First-principles data

Q: What does r2SCAN give for the (210) facet of LaKTeO5 in Pnma?
A: The ionization energy is 5.91 eV.

Task: estimate the r2SCAN result for Zr2Cu3KO6 in P63/mcm.
Answer: net moment 0.00 μB/atom

Task: estimate the r2SCAN result for the (101) facet of Pt12Ge5 in I4/m.
Answer: surface energy 1.16 J/m2

Task: estimate the r2SCAN+rVV10 result for Ca3C18F2 in Cm.
Answer: volume 10.2 Å³/atom

Q: What does r2SCAN give for Cd10GdNaO8S4 in P1?
A: The density is 5.70 g/cm³, the energy above competing phases is 148 meV/atom and the cohesive energy is 3.34 eV/atom.

Q: What does PBEsol give for Ti2MgB6 in C2/m?
A: The energy of formation is -0.76 eV/atom.

Q: What does r2SCAN give for the (010) facet of GaNb3Si5 in Cmcm?
A: The work function is 4.45 eV.

Task: estimate the r2SCAN result for Ta3Ti10Sc3Zn8O40 in Pm.
Answer: bulk modulus 180 GPa

Task: estimate the r2SCAN result for the (132) facet of IrY3O in Cmcm.
Answer: work function 2.95 eV

Task: estimate the TASK result for Ga3Cl7 in Pna21.
Answer: calculated excess of the least direct gap over the band gap in TASK 0.00 eV

Task: estimate the r2SCAN result for Ti2InSn in I4/mmm.
Answer: density 7.08 g/cm³, energy above competing phases 77 meV/atom, cohesive energy 4.02 eV/atom and states at Fermi level 0.50 per eV per atom

As measured, TiCo2Ge (Fm-3m) has a formation enthalpy of -237.2 kJ/mol (powder, 298 K, high-temperature direct synthesis calorimetry).
Q: What does r2SCAN give for TiCo2Ge in Fm-3m?
A: The energy of formation is -0.51 eV/atom.

Q: What does r2SCAN give for the (100) facet of Rh2BeO4 in Fd-3m?
A: The surface energy is 1.88 J/m2.

Q: What does r2SCAN+rVV10 give for the (0001) surface of BiTi6S13Cl in P3?
A: The surface energy is 0.16 J/m2.

Q: What does r2SCAN give for Al6RbSi2F27 in C2?
A: The shear modulus is 37 GPa and the Young's modulus is 86 GPa.

Q: What does r2SCAN give for YCo3Ge2 in P6/mmm?
A: The net moment is 0.00 μB/atom.

Q: What does r2SCAN give for YZrNi2 in P21/m?
A: The bulk modulus is 106 GPa.

Task: estimate the the study of a defect (r2SCAN, against HSE06's band edges) result for interstitial H in Li2Ca2Sn2Te5 in P-3m1.
Answer: defect's formation energy in mid-gap, under the growth that favours it 1.65 eV

Task: estimate the r2SCAN result for FeNi3Si4 in R3.
Answer: shear modulus 98 GPa and Young's modulus 253 GPa

Q: What does PBE0 give for delta-V2LiO5?
A: The net moment is 0.12 μB/atom.

Task: estimate the r2SCAN+rVV10 result for TiIn2HgS6 in I41/amd.
Answer: density 4.88 g/cm³, energy above competing phases 82 meV/atom and cohesive energy 3.77 eV/atom

Task: estimate the r2SCANh result for Al2ScN3 in P-3m1.
Answer: energy of formation -1.63 eV/atom

Task: estimate the HSE06 result for Zn27Li4TeO32 in P-4.
Answer: calculated band gap with spin-orbit coupling 1.69 eV

Q: What does r2SCAN give for WPt10Au4 in C2/m?
A: The energy of formation is -0.06 eV/atom.